Calculated properties

| compound | space group | case | functional | remark | result | experiment |
|---|---|---|---|---|---|---|
| C₂TaTi | R3̄m | substitutional boron on the carbon site (BC), sublattice concentration 1/14 | AM05 | - | DOS near E_F (about ±0.4 eV) 0.288 states/eV per atom | - |
| stage-2 C₁₂Li | - | - | DFT-LDA | - | DOS near E_F (about ±0.4 eV) 0.129 states/eV per atom | - |
| Ge₉Si₂Sn | Cm | - | r2SCAN meta-GGA | - | energy of mixing ΔE_mix (reference states: Ge₃Si and Ge₃Sn, both in space group Cm) 11.07 meV per atom | - |
| ordered Cd₀.₂₅Hg₀.₂₅Zn₀.₅S | P3m1 | (112̄0) surface plane, slab thickness = 4.0 Å | vdW-DF-cx | - | calculated band gap 2.50 eV | - |
| AgAu₄ | - | (001)-oriented film, thickness ≈ 7 Å, indexed as {110} in the underlying cubic cell, Ni substituted for the outermost Au | GGA-PBE | - | mean NN distance 2.557 angstrom; out-of-plane distance between the outermost atoms 5.040 angstrom; distance from a substituted site to the nearest host atom in the film 2.520 angstrom | - |
| gallium(II) telluride (GaTe) | R3m | - | rSCAN | - | calculated minimum direct band gap 1.086 eV | GaTe (P63/mmc): smallest direct gap 1.45 eV (film, optical transmission) |
| wurtzite gallium(III) arsenide | - | (101̄0) surface plane, slab thickness = 10.4 Å | GGA-PBE | - | electron affinity (EA) 3.89 eV | GaAs (cubic, F-43m): electron affinity 4.07 eV |
| cadmium(II) telluride (CdTe) | - | substitutional chlorine on the tellurium site (ClTe), sublattice concentration 1/16 | optB86b-vdW | doubtful: it includes the strain energy of another functional's geometry | substitution energy 0.08 eV | - |
| ClFLi₂ | P3m1 | (112̄0) surface plane, slab thickness = 10.7 Å | r2SCAN meta-GGA | - | VBM depth below vacuum 7.64 eV | - |
| ordered Na₀.₅Li₀.₅Si₂N₃ | Cm | - | HSE06 hybrid DFT | doubtful: it includes the strain energy of another functional's geometry | energy of mixing ΔE_mix (reference states: NaSi₂N₃ and LiSi₂N₃, both in space group Cmc21) 13.07 meV per atom | - |
| Mg₂O₃Zn | Immm | (001) surface plane, slab thickness = 9.1 Å | GGA-PBEsol | - | VBM depth below vacuum 4.44 eV | - |
| NbWO4 | - | (100) film, about 11 Å thick ({110} on the underlying tetragonal axes), with Se for the outermost O | GGA-PBE | - | WF 4.55 eV | - |
| Li2ReCl6 | - | neutral Re-on-Li antisite in a sheet, 36-atom cell, from the pure elements | PET-OMat-S (machine-learned potential) | - | defect formation energy 5.99 eV | - |
| BiGeSbTe₄ | R3m | neutral antimony-site vacancy (VSb), 28-site supercell, all Δμ = 0 relative to the elemental phases | MACE-MPA-0 (machine-learned potential) | doubtful: it includes the strain energy of another functional's geometry | defect formation energy 0.48 eV | - |
| LiZn | - | (111) film, about 14 Å thick, with Al for the outermost Zn | GGA-PBE | - | DOS near E_F (about ±0.2 eV) 0.333 states/eV per atom | - |
| Fe3AlH | Pm-3m | neutral Fe vacancy, 40-atom cell | GGA-PBEsol | - | average outward displacement of the defect's nearest neighbors -0.360 angstrom; maximum displacement of a host atom from its unrelaxed position 0.360 angstrom | - |
| rutile TiO2 | P42/mnm | (100) surface, 4.6 Å film | GGA-PBE | doubtful: it includes the strain energy of another functional's geometry | specific surface energy 0.57 J/m2 | TiO2 (rutile, P42/mnm): mean surface energy 2.2 J/m² (anhydrous surface) |
| Cs₂FH | R3̄m | - | PET-MAD-S 1.6 (machine-learned potential) | - | stiffness matrix element C44 13.07 GPa; polycrystalline Poisson's ratio ν (Hill average) 0.257; polycrystalline P-wave velocity 2.583 km/s; isotropic aggregate V_S 1.477 km/s; Debye temperature from elastic constants 158.5 K | - |
| ordered GaSe₀.₇₅S₀.₂₅ | P3m1 | substitutional lead on the gallium site (PbGa) (site 2 of 4), sublattice concentration 1/16 | MACE-MPA-0 (machine-learned potential) | doubtful: it includes the strain energy of another functional's geometry | substitution energy 1.46 eV | - |
| PtS2 | P-3m1 | sheet, 2 layers | PET-OMat-S+D3(BJ) (machine-learned potential) | - | cleaving energy 0.63 J/m2 | - |
| GeReTi | P31m | - | AM05 | - | DOS near E_F (about ±0.4 eV) 0.308 states/eV per atom | - |
| Co₂Cu₂Ni | Immm | - | EAM (force field) | - | cell volume per atom 11.3 A^3/atom | - |
| C₄Si₃W | P3m1 | (112̄0) surface plane, slab thickness = 6.2 Å | GGA-PBE | - | VBM depth below vacuum 4.93 eV | - |
| BrLaSe | Pnma | (010) surface plane, slab thickness = 6.8 Å | GGA-PBE | - | VBM depth below vacuum 5.87 eV | - |
| ordered Sn₀.₂₅Si₀.₇₅C | P4̄3m | substitutional phosphorus on the tin site (PSn), sublattice concentration 1/4 | r2SCAN meta-GGA | doubtful | net μ_spin per cell 0.399 Bohr magnetons; largest single-site spin moment (m_max) 0.014 Bohr magnetons | - |
| CuPt-ordered In₀.₅Ga₀.₅P | R3m | (112̄0) surface plane, slab thickness = 4.0 Å | GGA-PBEsol | - | specific surface energy 0.58 J/m2 | - |
| hexagonal lanthanum(III) oxide | P3̄m1 | neutral lanthanum self-interstitial (Laᵢ), 30-atom supercell | r2SCAN0 | - | calculated largest gap near E_F 4.497 eV; calculated highest occupied to lowest unoccupied eigenvalue gap 0.000 eV | undoped La2O3 (hexagonal, P-3m1): band gap 5.8 eV |
| Ta4WC5 | Immm | (010) surface, 4.4 Å film | GGA-PBEsol | - | specific surface energy 1.87 J/m2 | - |
| ordered Ba₀.₅Sr₀.₅Hf₀.₅Zr₀.₅O₃ | P4/mmm | substitutional lanthanum on the zirconium site (LaZr), sublattice concentration 1/4 | GGA-PBE | doubtful: the moment doesn't fit the electron count, so bands are partly filled on this k-mesh | net μ_spin per cell 0.569 Bohr magnetons; largest single-site spin moment (m_max) 0.097 Bohr magnetons | - |
| Pb2SeTe | R-3m | (11-20) surface, 4.4 Å film | DFT-LDA | - | electron affinity (EA) 3.75 eV | - |
| ordered W₀.₅Mo₀.₅S₂ | P6̄m2 | substitutional antimony on the molybdenum site (SbMo), biaxial ε_∥ = +2% on (0001), doping level 1/4 | PET-OMat-S+D3(BJ) (machine-learned potential) | - | substitution energy 5.09 eV | - |
| AsCl₃I₃Sb | P3 | isolated sheet, 2-layer stack | HSE06 hybrid DFT | doubtful | electron affinity (EA) 4.01 eV | - |